Computed values

Compound, Space group, System, Theory, Remark, Result, experiment
Ga6Se5S, -, sheet, r2SCAN, -, calculated energy gap 2.51 eV, -
tetradymite-type Sb2SeTe2, R-3m, "+3% uniaxial strain along [11-20], other dimensions held", PET-MAD-S 1.6+D3(BJ) (machine-learned potential), -, lowest optical phonon frequency at Γ (imaginary shown as negative) 40.73 cm^-1, -
BaTiO3, Amm2, -1.2% biaxial strain in the (100) plane, rigid-ion Morse (force field), doubtful, mean atomic volume 12.7 Å3/atom, unstrained BaTiO3 (Amm2): volume = 12.85 Å³/atom (diffraction)
Na₆GeO, P-6m2, -, PBEsol, -, density of states within about 0.2 eV of the Fermi energy 0.331 states/eV per atom, -